compound & space group & theory & volume [Å^3/atom] & experiment \\
\hline
LuPtAs & F-43m & DFT-r2SCAN & 20.8 & - \\
Co$_{2}$Sn & Cmcm & DFT-r2SCAN & 14.4 & Co2Sn (P63/mmc): volume = 12.62 Å³/atom (diffraction) \\